First-principles data

H4 Rb4 S1 Se2 Te1 [Cm], in the unit cell of Cs4H4TeSSe2 | HSE | theoretical E_gap: 3.37 eV
MoFe3Si2 [P4/mmm], -0.8% uniaxial strain along [001] | r²SCAN | N(E) within ~0.2 eV of EF: 0.425 states/eV per atom | energy relative to the unstrained structure: 0.771 meV atom⁻¹ | σ_uniaxial (tensile > 0): -2.923 GPa
CaSb2 [P21/m] | GGA-PBEsol | N(E) within ~0.2 eV of EF: 0.288 states/eV per atom
I2 Pb2 S2 Sn1 [C2/m] | r²SCAN | mean interatomic distance between lead and its 3 nearest neighbouring atoms: 2.873 Å | mean interatomic distance between tin and its 3 nearest neighbouring atoms: 2.916 Å
Ir2 Sr1 Zn1 [R-3m] | vdW-DF-cx | theoretical E_gap: 0.00 eV
C1 Cr1 Fe2 Sn1 [P4/mmm] | GGA-PBEsol | lowest optical phonon frequency at Γ (imaginary shown as negative): 103.3 cm⁻¹
MgWRh2 [P4/mmm], +3% biaxial strain in the (100) plane | GGA-PBEsol | N(E) within ~0.2 eV of EF: 0.667 states/eV per atom | average of the two in-plane principal stresses (tension taken as positive): 8.887 GPa
SrZn2InSi [I4mm] | r²SCAN | theoretical density: 5.613 g/cc | average nearest-neighbor distance: 2.736 Å | cell parameter a: 4.356 Å | cell length c: 11.27 Å | mean distance between the indium site and the 5 closest atoms: 2.704 Å
Se1 Zn1, shear strain of +2.25% between the [110] and [001] directions | LDA | theoretical E_gap: 0.97 eV [experimental value: unstrained Se1 Zn1 (cubic, F-43m): band gap 2.67 eV (300 K)]
K6 O2 S1 [P-31m], pressurized to 6 GPa | r²SCAN | theoretical E_gap: 2.25 eV
η-AuSn4 [Ccce] | r2SCAN+rVV10 | N(E) within ~0.2 eV of EF: 0.403 states/eV per atom
H4 Lu4 S2 Se1 Te1 [C2/m] | GGA-PBEsol | ΔEf: -1.37 eV per atom
In3GaTeS3 [Pm], +1.5% biaxial strain in the (001) plane, other dimensions held | HSE | theoretical E_gap: 1.87 eV
PbRu2O6 [P-31m], on the lattice of PbMn2O6 | GGA-PBEsol | lowest optical phonon frequency at Γ (imaginary shown as negative): -177.1 cm⁻¹
Ir2 Rh1 V1 [P4/mmm], +1% (110) biaxial strain | HSE | N(E) within ~0.2 eV of EF: 0.348 states/eV per atom | ⟨vF⟩: 6.487 10⁵ m/s | energy relative to the unstrained structure: 6.243 meV atom⁻¹ | average of the two in-plane principal stresses (tension taken as positive): 7.232 GPa
Br1 H4 K5 [Immm] | HLE17 (remark: doubtful) | conduction-band effective mass: 0.75 m0
La2 S1 Te1 [P6_3/mmc] | LAK | ΔEf: -2.06 eV per atom
1T-VSe2, shear strain of +3% between the [1-100] and [11-20] directions | HISS | theoretical E_gap: 0.00 eV
tetragonal GeO2, uniaxial [110] strain of -1% | GGA-PBEsol | lowest optical phonon frequency at Γ (imaginary shown as negative): 149.7 cm⁻¹ | average high-frequency dielectric constant: 4.387 | direction-averaged n(0): 2.095 [experimental value: unstrained GeO2 (P42/mnm): electronic permittivity 4.1 (in the basal plane); unstrained GeO2 (tetragonal, rutile, P42/mnm): refractive index 2.05]
Cr1 Ge1 [P2_13], +0.5% (001) biaxial strain | r²SCAN | volume: 14.0 Å³ per atom
post-perovskite CaSnO3 | r²SCAN | VRH shear modulus G: 79.03 GPa | modulus of elasticity (Hill average): 201.7 GPa | frequency of the highest optical mode at Γ in the computed cell: 695.1 cm⁻¹ | ν_VRH: 0.276 | longitudinal acoustic velocity (polycrystalline average): 6.750 km s⁻¹ | speed of sound (shear waves, polycrystal): 3.756 km s⁻¹ [experimental value: CaSnO3 (Pnma): shear modulus 89.3 GPa (powder, ultrasonic interferometry); CaSnO3 (orthorhombic, Pnma): longitudinal speed of sound 6.97 km/s (polycrystal), transverse speed of sound 4.02 km/s (polycrystal)]
Ti3ZnAl2 [P4/mmm] | MACE-MPA-0 (machine-learned potential) | VRH shear modulus G: 66.24 GPa | modulus of elasticity (Hill average): 168.5 GPa | elastic stiffness c11: 205.4 GPa | elastic stiffness c12: 64.74 GPa | elastic stiffness c13: 101.4 GPa | elastic stiffness c33: 162.2 GPa
Au1 Cl1 Cs3 I2 Na1 [Pm] | r²SCAN | ΔEf: -1.47 eV per atom
CdSbI [P21/m] | optB88-vdW (remark: doubtful: the gap is so narrow that the bands may be crossed or inverted) | theoretical smallest valence-to-conduction band gap at the same k-point: 0.051 eV